| formula | symmetry | measured | functional | atomic volume [Å³/atom] |
|---|---|---|---|---|
| In3Se2S | No. 8 | - | PBE+D3(BJ) | 28.0 |
| Sr4TeS3 | Pm-3m | - | DFT-PBEsol | 29.2 |
| Ge | P63/mmc | Ge (Fd-3m): volume = 22.63 Å³/atom (diffraction) | DFT-PBE | 19.6 |
| tetragonal SrC2 | - | volume = 19.09 Å³/atom (diffraction) | DFT-PBEsol | 18.7 |
| karrooite (Ti2MgO5) | - | volume = 11.37 Å³/atom (diffraction) | rigid-ion Morse (force field) | 11.7 |
| As2Se3 | No. 166 | As2Se3 (P21/c): volume = 25.62 Å³/atom (diffraction) | DFT (LDA) | 21.8 |
| sanmartinite (WZnO4) | - | volume = 11.03 Å³/atom (diffraction) | DFT-PBEsol | 11.0 |
| rock-salt SnS | Fm-3m | volume = 24.39 Å³/atom (diffraction) | DFT (LDA) | 23.1 |
| BaSiN2 | No. 64 | volume = 15.09 Å³/atom (150 K, diffraction) | DFT-PBE | 15.7 |
| GeTi3O8 | R3m | - | MACE-MPA-0 (machine-learned potential) | 24.0 |
| ordered Sn0.75Ge0.25 | No. 115 | - | GFN1-xTB (tight binding) | 31.0 |
| CdI2-type MgCl2 | - | volume = 22.68 Å³/atom (diffraction) | vdW-DF-cx | 22.6 |
| BaAg2TiSe4 | I222 | - | DFT-PBEsol | 26.0 |
| AlSc2N3 | No. 11 | - | PET-OMat-S (machine-learned potential) | 10.5 |
| Cd2MgSe3 | No. 186 | - | DFT-PBE | 28.9 |
| TiSnO4 | I41/a | - | WC | 10.8 |
| MnW | No. 65 | - | DFT-PBEsol | 13.4 |
| rutile RuO2 | - | volume = 10.45 Å³/atom (diffraction) | MACE-MPA-0 (machine-learned potential) | 11.0 |
| Ta3Pb3Se4S2 | P321 | - | PET-OMat-S (machine-learned potential) | 24.0 |
| PbSnZr2H6 | No. 38 | - | PET-MAD-S 1.6 (machine-learned potential) | 12.7 |
| SnGeSb2Se2Te3 | No. 8 | - | MACE-MPA-0 (machine-learned potential) | 31.9 |
| CuCo | No. 10 | - | PET-OMat-S (machine-learned potential) | 11.3 |
| ordered Hf0.25Ti0.75 | No. 44 | - | PET-OMat-S (machine-learned potential) | 18.7 |
| ordered MgSn0.5Si0.5N2 | No. 82 | - | PET-OMat-S+D3(BJ) (machine-learned potential) | 12.2 |
| Ge2SiC | No. 156 | - | PET-OMAD-S (machine-learned potential) | 16.3 |
| CrAgS2 | No. 160 | volume = 17.93 Å³/atom (4 K, diffraction) | DFT-PBEsol | 17.4 |
| ordered Na2ZnSn0.5Ge0.5O4 | No. 2 | - | DFT (LDA) | 10.6 |
| NbC | No. 194 | NbC (Fm-3m): volume = 11.16 Å³/atom (diffraction) | PET-OMAD-S (machine-learned potential) | 11.2 |
| B1 ZrN | - | volume = 11.99 Å³/atom (diffraction) | DFT-r2SCAN | 12.1 |
| Hg3S2Se | No. 8 | - | PET-OMAD-S (machine-learned potential) | 26.4 |
| VTlO3 | No. 57 | - | PET-MAD-S 1.6 (machine-learned potential) | 16.7 |
| ordered Hf0.5Ti0.5Si2 | No. 13 | - | SevenNet-0 (machine-learned potential) | 15.1 |